Calculations on trigonal Al10TiW [P312, trigonal] ((0001) in-plane biaxial strain of +0.5%) with rVV10 (remark: doubtful) yield a total magnetic moment per atom of 0.01 μB per atom.

With r2SCAN+D3(BJ)-ATM, we obtain for tetragonal Cu2Sn2Y [P4/nmm, tetragonal] ((001) in-plane biaxial strain of -2%) an electronic DOS in a window of about ±0.2 eV centered on the Fermi energy of 0.316 states/eV per atom and a ⟨σ∥⟩ (tension positive) of -2.131 GPa.

With rev-vdW-DF2, we obtain for orthorhombic CN6O [Pnma, orthorhombic] ((001) in-plane biaxial strain of +0.75%) (remark: doubtful: the pseudopotential, basis or grid may have caused an error) an energy difference ΔE with respect to the unstrained lattice of -0.110 meV/atom and a ⟨σ∥⟩ (tension positive) of 0.164 GPa.

With HISS, we obtain for monoclinic Se4TaV [P2/c, monoclinic] (remark: doubtful: the cells may be in different spin or electronic states, so their differences needn't come from the stated change) an electronic DOS in a window of about ±0.4 eV centered on the Fermi energy of 0.094 states/eV per atom.

Calculations on tetragonal ordered MnSn0.5Ge0.5 [I4mm, tetragonal] ((001) in-plane biaxial strain of +3%) with HSE06 yield a theoretical Eg of 0.00 eV.

Calculations on La2MnZnAs2O2 [P-4m2] with PBEsol yield a total magnetic moment per atom of 0.00 μB per atom.

Calculations on monoclinic AsLiOSe [Cm, monoclinic] with r2SCAN yield a heat of formation of -1.05 eV per atom.

In experiments on unstrained Li3PO4 (Pmn21), the refractive index is 1.55 (at 589 nm, least principal value, optical mineralogy). With PBEsol, we obtain for beta-Li3PO4 [Pmn21] (-3% uniaxial strain along [100]) a lowest zone-center optical phonon frequency (negative if imaginary) of 151.4 cm⁻¹, an orientationally averaged electronic relative permittivity εr,∞ of 2.582 and a directionally averaged long-wavelength refractive index of 1.607.

Calculations on hexagonal AuC2Fe4Ge [P-6m2, hexagonal] with r2SCAN yield a theoretical Eg of 0.00 eV.

With PBEsol, we obtain for SrPbLa2CoTe2O12 [R3] a V/N of 13.0 Å³ per atom.

With LDA, we obtain for tetragonal Al8Cu [I4/mmm, tetragonal] (biaxially strained by +2% in the (001) plane, cell otherwise fixed) an electronic DOS in a window of about ±0.2 eV centered on the Fermi energy of 0.345 states/eV per atom.

With r2SCAN, we obtain for monoclinic Br4I2Rb2Ti [C2/m, monoclinic] a lattice parameter a of 13.47 angstrom, a cell length b of 7.630 angstrom, a length of lattice vector c of 7.678 angstrom, a density ρ of 4.043 g/cm^3, an average distance from each atom to its closest neighbor of 2.835 angstrom and an angle between the a and c axes of the conventional cell of 124.4 degrees.

With LDA, we obtain for SnAsS3 [C2/m] a V/N of 22.3 Å³ per atom.

Calculations on trigonal ordered Ge0.2Si0.8C [P3m1, trigonal] (using the SnSi4C5 cell parameters) with r2SCAN yield an average distance from each atom to its closest neighbor of 1.940 angstrom and a mean bond length between the Ge site and its 4 nearest neighbours of 1.990 angstrom.

With PBEsol, we obtain for monoclinic ordered Mg0.5Zn0.5O [Pm, monoclinic] a V/N of 11.9 Å³ per atom.

Measurements on MoO3 (orthorhombic alpha-MoO3, Pnma) find a smallest direct gap of 3.2 eV (nanostructure, diffuse reflectance spectroscopy). Calculations on orthorhombic molybdic oxide [Cmcm, orthorhombic] ((100) in-plane biaxial strain of +1.6%) with HSE06 yield a theoretical lowest direct band-gap energy E_dir of 1.919 eV.

Calculations on ScSnCl5 [Immm] with PET-MAD-S 1.6 (machine-learned potential) yield a heat of formation of -1.80 eV per atom.

With TASK, we obtain for Ba3CaS4 [P4/mmm] an average electron effective mass of 0.47 m₀.

Calculations on tetragonal Ga3MnY2Zn4 [P-4m2, tetragonal] with HISS yield a V/N of 18.5 Å³ per atom.

With PBEsol, we obtain for Ti4Al3 [P6/mmm] (-1% uniaxial strain along [11-20]) a V/N of 15.8 Å³ per atom.

Calculations on trigonal Mg3S4Se2Zn3 [P3m1, trigonal] (+2% [1-100] uniaxial strain) with r2SCAN50 yield a theoretical Eg of 5.62 eV.

With LDA, we obtain for ScSiTe3 [P-31m] a stiffness matrix element C33 of 33.00 GPa, a stiffness matrix element C44 of 11.61 GPa and a νH of 0.237.

With MS2, we obtain for rock-salt HgSe [Fm-3m] (started as rocksalt) an electronic DOS in a window of about ±0.2 eV centered on the Fermi energy of 0.491 states/eV per atom and a ⟨vF⟩ of 6.270 10⁵ m/s.

With TASK, we obtain for Au3NbSe3Te [R3m] a median ħω of optical transitions of 4.170 eV.